Simulation summary

| Crystal | Space group | System | Theory | Remark | Result | measured |
|---|---|---|---|---|---|---|
| Fe2Hf3Si4 | C2/m, #12 | (010) facet, 3.9 Å thick | PBEsol | - | calculated bandgap energy 0.00 eV | - |
| Sr2Au4InGa3 | P-4m2, #115 | V_Sr⁰ defect, 30-atom host supercell | r2SCAN | - | average nearest-neighbor outward relaxation at the defect site -0.018 angstrom; largest host-atom relaxation distance 0.112 angstrom | - |
| AgCu2Al | P4mm, #99 | V_Cu⁰ defect (8-fold site), vs. pure elements, 32 atoms/cell | r2SCAN | - | E_f 0.81 eV | - |
| Pt2In3 | P-3m1, #164 | Ir_Pt defect, sublattice concentration 1/12 | HSE06 | - | D(E) averaged from about 0.4 eV below to about 0.4 eV above E_F 0.205 states/eV per atom | - |
| BaCo2F6 | P-31m, #162 | (11-20) facet, 5.3 Å thick | HSE06 | - | magnetic moment 0.67 Bohr magnetons per atom | - |
| Nb2MoCo | P4/mmm, #123 | (110) facet, 8.9 Å thick | SevenNet-l3i5 (machine-learned potential) | - | surface energy γ 1.79 J/m^2 | - |
| Cs2ThH2S4 | P-1, #2 | P_S defect (next to 2 Th), sublattice concentration 1/16 | HSE06 | - | calculated largest eigenvalue gap in the neighborhood of the Fermi level 1.513 eV; calculated energy gap between occupied and unoccupied states 1.292 eV; total spin moment m_s of the cell 1 Bohr magnetons; highest spin moment of any atom 0.580 Bohr magnetons | - |
| BeHgZnTe3 | Imm2, #44 | (010) facet, 6.4 Å thick | PBEsol | - | conduction band minimum below the vacuum level 4.00 eV | - |
| RhCo2Pt | I-4m2, #119 | (100) facet, 5.5 Å thick | HISS | doubtful | spin polarization near E_F 9.68 % | - |
| Zn3WN4 | I-42m, #121 | As_N defect, sublattice concentration 1/16 | optB88-vdW | - | calculated largest eigenvalue gap in the neighborhood of the Fermi level 1.085 eV; calculated energy gap between occupied and unoccupied states 1.085 eV | undoped Zn3WN4 (Pmn21): band gap = 4.0 eV (powder, diffuse reflectance) |
| Co3AgCu2 | P3m1 | (11-20) surface, 6.4 Å film | r2SCAN | - | D(E) averaged from about 0.2 eV below to about 0.2 eV above E_F 0.572 states/eV per atom; spin polarization near E_F -54.19 %; highest spin moment of any atom 2.120 Bohr magnetons | - |
| GdPd4In | F-43m, #216 | - | PBEsol | - | density 10.96 g/cm³; average nearest-neighbour interatomic distance 2.800 angstrom; lattice constant a 7.506 angstrom; mean nearest-neighbour (NN) distance of palladium for a coordination number of 6 2.654 angstrom | - |
| Be2HgZnS4 | Cm, #8 | - | HISS | - | calculated largest eigenvalue gap in the neighborhood of the Fermi level 3.291 eV; calculated energy gap between occupied and unoccupied states 3.291 eV | - |
| NaLiPdZnO4 | P2/m | - | vdW-DF | - | formation enthalpy -1.39 eV per atom | - |
| V2ReMoS8 | Pmm2, #25 | v_S⁰ defect (next to 2 Re and 1 V), 24-atom host supercell | r2SCAN | - | D(E) averaged from about 0.4 eV below to about 0.4 eV above E_F 0.370 states/eV per atom | - |
| Pt2Ni5 | I4/mmm, #139 | (101) facet, 7.9 Å thick | LDA | - | D(E) averaged from about 0.2 eV below to about 0.2 eV above E_F 1.909 states/eV per atom; spin polarization near E_F -65.70 %; highest spin moment of any atom 0.801 Bohr magnetons | - |